| compound | symmetry | case | experiment | theory | atomic volume [Å³ per atom] |
|---|---|---|---|---|---|
| zincblende ClCu | - | uniaxial strain ε = +2% along [001] | unstrained ClCu (F-43m): volume = 19.90 Å³/atom (diffraction) | MACE-MPA-0 (machine-learned potential) | 20.1 |
| alpha-cristobalite O2Si | P4_12_12, #92 | - | volume = 14.36 Å³/atom (301 K, diffraction) | LDA | 14.0 |
| AgBaCoF6 | Cc, #9 | - | - | PBE+U | 17.5 |
| monoclinic O2Zr | P2_1/c, #14 | - | volume = 11.70 Å³/atom (diffraction) | PBEsol | 11.6 |
| ordered Ta0.25Nb0.75O2 | P2/m, #10 | - | - | LDA | 11.4 |
| CaIn10Rh2Zr | Pmmm, #47 | - | - | optB88-vdW | 23.2 |
| PtSe4Sn | P-3m1, #164 | - | - | PBE+D3(BJ) | 22.6 |
| InGa2AlO6 | R3 | - | - | LDA | 9.9 |
| natrite (CNa2O3) | - | - | volume = 11.56 Å³/atom (295 K, diffraction) | PBE+D3 | 11.6 |
| MgS | P6_3mc, #186 | biaxially strained by +1.2% in the (0001) plane | unstrained MgS (Fm-3m): volume = 17.61 Å³/atom (diffraction) | PBE+D3 | 23.3 |
| MgSO4 | F-43m | at 1.5 GPa | MgSO4 (Pnma) at ambient pressure: volume = 11.30 Å³/atom (4 K, diffraction) | PBEsol | 19.6 |
| Se4Tl3V | I-43m, #217 | - | - | r2SCAN+rVV10 | 29.0 |